First-principles data

At the DFT-HSE06 level, ZnInAlO4 (Cmcm) shows a Raman scattering efficiency of the strongest peak above 50 cm⁻¹ (HSE06) of 3.3 10⁻⁹ per cm and steradian, a HSE06-calculated total Raman efficiency S_tot for shifts above 50 cm⁻¹ without LO lines of 15.8 10⁻⁹ per cm and steradian, a HSE06 area fraction of the strongest peak in the Raman spectrum of 21 % and a highest zone-centre vibrational wavenumber from HSE06, excluding the LO shift of 792 cm-1.
At the DFT-HSE06 level, YAG (YAG) shows a Raman scattering efficiency of the strongest peak above 50 cm⁻¹ (HSE06) of 9.5 10⁻⁹ per cm and steradian, a HSE06-calculated total Raman efficiency S_tot for shifts above 50 cm⁻¹ without LO lines of 50.9 10⁻⁹ per cm and steradian, a HSE06 area fraction of the strongest peak in the Raman spectrum of 19 % and a highest zone-centre vibrational wavenumber from HSE06, excluding the LO shift of 871 cm-1. Measurements on it find a highest zone-centre phonon of 857 cm⁻¹ (garnet, powder, 300 K, Raman spectroscopy).